Ba5 F10 H2 Se3 in P1; HSE06; calculated electronic band gap: 2.27 eV
Lu3YTe6 in C2/m; r²SCAN+rVV10; E_form: -1.53 eV per atom
Ge1 Pb1 Po2 in R3m; HSE06; calculated electronic band gap: 0.52 eV
Na2 O3 Te1 in P-3; r2SCAN; volume per atom: 15.1 Å^3/atom [lab value: Na2 O3 Te1 (P21/c): volume = 14.67 Å³/atom (diffraction)]
O6 Ra2 V1 W1 in Fm-3m; r²SCAN+U; E_form: -2.75 eV per atom
C2 N3 Ta4 U1 in R-3m; r2SCAN (remark: the magnetic order is undecided); largest atom-resolved magnetic moment: 1.73 Bohr magnetons; spontaneous magnetization: 0.00 T; unsigned degree of spin polarisation at EF: 0.0 %; energy by which FM order is favored over the best competing order: -1 meV per magnetic atom
Br1 I4 Nb1 in I4; HSE06; calculated lowest direct bandgap: 1.69 eV
Cu1 Fe2 Na1 S4 in Cm; r2SCAN; volume per atom: 21.9 Å^3/atom
Co2 K1 O4 in I-4; r²SCAN+U; calculated electronic band gap: 1.15 eV
Cu1 F4 Li1 in P2_1/c; HSE06; calculated electronic band gap: 3.30 eV
Lu2Cu2Se3S in P21; r2SCAN; volumetric mass density: 7.87 g/cm^3; energy relative to the most stable decomposition products: 58 meV/atom; cohesive energy (E_coh): 4.73 eV per atom
Be1 Ca1 Ge1 in P6_3/mmc; r2SCAN; volume per atom: 19.4 Å^3/atom